DFT results

We ran r²SCAN on Cd₆S₂SeTe₃ (C2/m) and found that its density of electronic states g(E) within roughly 0.4 eV on either side of the Fermi level is 0.225 states/eV per atom.
We ran PBEsol+SOC on MgLa2MnO6 (R-3) and found that its calculated bandgap is 1.67 eV.
We ran optB86b-vdW on CoNi₅ (P4/mmm) and found that its density of electronic states g(E) within roughly 0.2 eV on either side of the Fermi level is 1.383 states/eV per atom, its spin polarisation near the Fermi level is -75.80 % and its maximum spin magnetic moment on a single atom is 1.655 μB.
When CdZn₂SeTe₂ (P3m1) (uniaxial strain ε = -0.75% along [112̄0]) is calculated with r²SCAN, the total energy per atom referenced to zero strain is 0.290 meV per atom and the stress along the uniaxial loading direction (positive for tension) is -0.402 GPa.
When NdCuIn3 (I4mm) is calculated with GGA-PBEsol, the unit-cell parameter a is 4.477 Å, the cell parameter along the c axis is 11.47 Å, the ρ is 7.977 g/cm3 and the mean nearest-neighbour distance is 2.703 Å.
When rutile VO₂ (uniaxial strain ε = +1.2% along [110]) is calculated with GGA-PBEsol, the density of electronic states g(E) within roughly 0.2 eV on either side of the Fermi level is 0.515 states/eV per atom, the spin polarisation near the Fermi level is 79.77 %, the maximum spin magnetic moment on a single atom is 1.020 μB, the total energy per atom referenced to zero strain is 1.887 meV per atom and the stress along the uniaxial loading direction (positive for tension) is 5.473 GPa.
We ran GGA-PBEsol on CoNi₅S₈ (F4̄3m) (uniaxial strain ε = +2.4% along [110]) and found that its density of electronic states g(E) within roughly 0.4 eV on either side of the Fermi level is 0.582 states/eV per atom, its total energy per atom referenced to zero strain is 3.450 meV per atom and its stress along the uniaxial loading direction (positive for tension) is 3.243 GPa.
When LuPo (R3̄m) is calculated with r²SCAN, the mean atomic volume is 30.2 Å³/atom. Experiment gives LuPo (Fm-3m) a volume of 29.20 Å³/atom (diffraction).
When Sc₂FeAlC (P4/mmm) (P = 9 GPa) is calculated with r2SCAN+rVV10, the mean atomic volume is 14.1 Å³/atom.
We ran MACE-MPA-0 (machine-learned potential) on Pb₄HgS₄Te (I4/m) and found that its lowest zone-center optical phonon frequency (negative if imaginary) is 14.68 1/cm.
When SnMg2F6 (P-62m) (-0.5% uniaxial strain along [0001]) is calculated with DFT-LDA, the total energy per atom referenced to zero strain is 0.106 meV per atom and the stress along the uniaxial loading direction (positive for tension) is -0.392 GPa.
We ran r²SCAN on TiB (Pnma) (+1.2% biaxial strain in the (010) plane) and found that its unit-cell parameter a is 6.177 Å, its length of lattice vector b is 3.038 Å, its cell parameter along the c axis is 4.611 Å, its ρ is 4.504 g/cm3, its mean nearest-neighbour distance is 2.084 Å and its distance from titanium to the closest atom in its first coordination shell is 2.363 Å. Experimentally, TiB (Pnma) has a = 6.12, b = 3.06, c = 4.56 Å (diffraction, on the paper's own axes). Experimentally, unstrained TiB (Pnma) has a density of 4.52 g/cm³.
We ran MEAM (force field) on MnFe₃Co (I4mm) and found that its mean atomic volume is 11.8 Å³/atom.
When EuCo₄Sb₃ (P4/mmm) is calculated with MACE-MPA-0 (machine-learned potential), the G_H is 27.07 GPa, the aggregate Young's modulus Y (VRH) is 72.46 GPa, the C11 is 119.1 GPa, the C12 is 36.43 GPa, the C13 is 65.34 GPa and the C33 is 100.8 GPa.
When AlB5N6 (P3m1) (-3.6% biaxial strain in the (10-10) plane) is calculated with GFN1-xTB (tight binding), the calculated bandgap is 1.45 eV.
We ran GFN1-xTB (tight binding) on rutile RuO₂ (ε_biax = -1% in the (001) plane) and found that its mean atomic volume is 10.4 Å³/atom. When unstrained RuO2 (P42/mnm) is measured, the volume is 10.46 Å³/atom (diffraction).
We ran BLYP on Tl₂MnSnTe₄ (I4̄2m) (ε_biax = -2% in the (001) plane) and found that its maximum spin magnetic moment on a single atom is 4.482 μB.
When CsCaClBr₂ (Cmcm) is calculated with TASK, the directionally averaged hole effective mass (harmonic mean) is 1.380 m_0.
When CaMgAg₃AuIn₂ (R3m) (R3m site ordering, fraction of unlike pairs = 50%) is calculated with r²SCAN (remark: doubtful: it includes the strain energy of another functional's geometry), the enthalpy of formation is -0.31 eV atom⁻¹.
We ran r2SCAN-L on FeCoAl2 (P4/mmm) and found that its enthalpy of formation is -0.47 eV atom⁻¹.
We ran evGW@r2SCAN on CsAuHgSe2 (Cmme) (on the lattice of CsAuHgS2) and found that its calculated bandgap is 2.47 eV.
We ran PET-OMat-S+D3(BJ) (machine-learned potential) on C6H14S5 (C2) (at 3 GPa) and found that its mean atomic volume is 9.6 Å³/atom.
When Cu₄Ag₂Al₉ (C2/m) is calculated with DFT-LDA, the density of electronic states g(E) within roughly 0.4 eV on either side of the Fermi level is 0.324 states/eV per atom.
When Mo₄Al (I4/m) is calculated with HSE, the enthalpy of formation is -0.12 eV atom⁻¹.